DFT results

1. wurtzite magnesium telluride, (0001) plane strained biaxially by -4.5%: DFT (PBE) mean atomic volume 33 A^3/atom; vs expt.: unstrained MgTe (P63mc): volume 33.00 Å³/atom (diffraction)
2. ZnTlInO4 (R3m, no. 160): DFT (PBE) mean atomic volume 14 A^3/atom